Calculations on ordered Sn₀.₅Ge₀.₅O (P4/nmm, tetragonal) (+3% biaxial strain in the (001) plane, other dimensions held) with r2SCAN+rVV10 yield a lowest optical phonon at the zone centre (negative if imaginary) of -130.1 cm⁻¹.

Calculations on W₃Ag intermetallic (R-3m, rhombohedral) with rSCAN yield a density of states within about 0.2 eV of the Fermi level of 0.546 states/eV per atom and a mean Fermi velocity of 5.032 10⁵ m/s.

With PBE, we obtain for RuIrPtNi intermetallic (Pmmm, orthorhombic) a formation energy of 0.1 eV/atom.

Calculations on the tin lead silicide Sn₂PbSi₅ (Pm, monoclinic) with GFN1-xTB (tight binding) yield a shear modulus (Hill average) of 27.35 GPa and a Young's modulus (Hill average) of 72.26 GPa.

With LAK, we obtain for PdNiGe2 (Pmn21) (-2.4% biaxial strain in the (010) plane, other dimensions held) a density of states within about 0.2 eV of the Fermi level of 0.267 states/eV per atom, an energy relative to the unstrained cell of 15.28 meV/atom and a mean in-plane stress, positive in tension of -7.100 GPa.

Calculations on boron phosphide (R3m, rhombohedral) with LDA yield a volume of 15 Å³/atom. In the lab, BP (F-43m) shows a volume of 11.77 Å³/atom (diffraction).

With PBEsol, we obtain for the hafnium tin oxide Hf₃SnO₈ (Cmmm, orthorhombic) a lowest optical phonon at the zone centre (negative if imaginary) of -268.0 cm⁻¹.

Calculations on Cs3Tl2Cl5 (P4/mmm) with PBE yield a hole mass (harmonic mean over directions) of 2.208 m_e.

With PET-MAD-S 1.6 (machine-learned potential), we obtain for ordered Si₀.₅Ge₀.₅ (R-3m, rhombohedral) (+3% uniaxial strain along [11-20], other dimensions held) a lowest optical phonon at the zone centre (negative if imaginary) of 91.65 cm⁻¹.

Calculations on PbSiGe6 (Amm2) (+1.6% uniaxial strain along [010], other dimensions held) with GFN1-xTB (tight binding) yield an energy relative to the unstrained cell of 1.931 meV/atom and a uniaxial stress, positive in tension of 1.471 GPa.

Calculations on Cd₃Tl intermetallic (R-3m, rhombohedral) with LDA yield a calculated band gap of 0.0 eV.

With PET-OMat-S (machine-learned potential), we obtain for CdHgBe2S4 (P3m1) (+0.75% uniaxial strain along [0001]) an energy relative to the unstrained cell of 0.418 meV/atom and a uniaxial stress, positive in tension of 0.925 GPa.

With LDA, we obtain for cubic SnTiO₃ (Pm-3m, cubic) (remark: without LO-TO splitting) a highest zone-center phonon of 524 cm-1. Experimentally, SnTiO3 (R-3) has a highest zone-centre phonon of 706 cm⁻¹ (powder, 300 K, Raman).

Calculations on lead titanium oxide (Pm-3m, cubic) (on the lattice of PbHfO3) with revPBE yield a hole mass (harmonic mean over directions) of 0.501 m_e.

Calculations on LaPtIn (P-62m) with PBE yield a volume of 24 Å³/atom.

With PBE+D3(BJ), we obtain for the calcium tin oxide CaSnO₂ (P4mm, tetragonal) (on the lattice of PbSnO2) (remark: without LO-TO splitting) a highest zone-center phonon of 474 cm-1.

Calculations on hydrogen (I4/mmm, tetragonal) (-1.2% uniaxial strain along [001]) with rev-vdW-DF2 yield a calculated band gap of 8.7 eV. Measurements on unstrained H2 (P63/mmc) find a band gap of 14.5 eV (vacuum-ultraviolet absorption).

With r2SCAN, we obtain for the nickel manganese vanadium oxide Ni₂Mn₅VO₁₂ (C2/m, monoclinic) a magnetic moment of 1.2 μB/atom.

With PET-OMAD-S (machine-learned potential), we obtain for ordered Ga₁.₅Al₀.₅O₃ (R3, rhombohedral) a volume of 9 Å³/atom.

With HSE06, we obtain for the lutetium yttrium oxide LuYO₃ (P3m1, trigonal) (+1% biaxial strain in the (0001) plane) a calculated band gap of 5.9 eV.

With SCAN, we obtain for PtPdSi2 (Pmn21) (-4.5% uniaxial strain along [100], other dimensions held) a density of states within about 0.2 eV of the Fermi level of 0.258 states/eV per atom.

Calculations on the aluminum molybdenum nitride AlMoN₂ (P6₃/mmc, hexagonal) with PBEsol yield a density of states within about 0.2 eV of the Fermi level of 0.311 states/eV per atom.

Calculations on Ta2TiC3 (Immm) with PBE+rVV10L yield a calculated band gap of 0.0 eV.

With PBEsol, we obtain for BaZnC2O6 (R-3m) a hole mass (harmonic mean over directions) of 1.721 m_e, a shear modulus (Hill average) of 27.53 GPa, a Young's modulus (Hill average) of 74.53 GPa, an elastic constant C11 of 185.6 GPa and an elastic constant C12 of 83.94 GPa.